K2PtH4 (P42/mnm): theory against experiment

Lattice constant c. Measurements give 8.085 Å (diffraction). Calculations give 8.21 Å with hybrid DFT (HSE06).

Lattice constant a. In the lab it is 5.582 Å (diffraction). Calculations give 5.619 Å with hybrid DFT (HSE06).